Calculated properties

rVV10 gives C8H20AuF6N4P in C2/m, #12 a volume of 9 Å³/atom. In experiments on it, the volume is 9.40 Å³/atom (90 K, diffraction).
SevenNet-l3i5 (machine-learned potential) gives SrMgCu4Sn2 in R-3m a volume of 19 Å³/atom.
DFT-r2SCAN predicts that InCu6Y6Ge2 in C2/m, #12 (at 15 GPa) has a volume of 18 Å³/atom.
SevenNet-l3i5 (machine-learned potential) predicts that Ni2LaMgP2 in P-3m1, #164 has a volume of 16 Å³/atom.
DFT-r2SCAN predicts that TaFePb2O6 in Pmm2, #25 (remark: not the ground state) has a volume of 13 Å³/atom.
HSE12s gives In2Pt12ZrHf in I4/mmm, #139 (+3% biaxial strain in the (110) plane) a volume of 16 Å³/atom.
PET-OMat-S (machine-learned potential) gives Co3RuTa2 in R-3m, #166 a volume of 13 Å³/atom.
r²SCAN+D3(BJ) predicts that CSe2 in P42/mnm (at 0.5 GPa) has a volume of 28 Å³/atom.